Computed values

[HSE06+D3] Bi2S3 in R-3m: volume = 24.8 Å³ per atom [experiment: Bi2S3 (Pnma): volume 25.11 Å³/atom (diffraction)]
[PBE0] NaScTi2O6 in Pmc21: volume = 10.4 Å³ per atom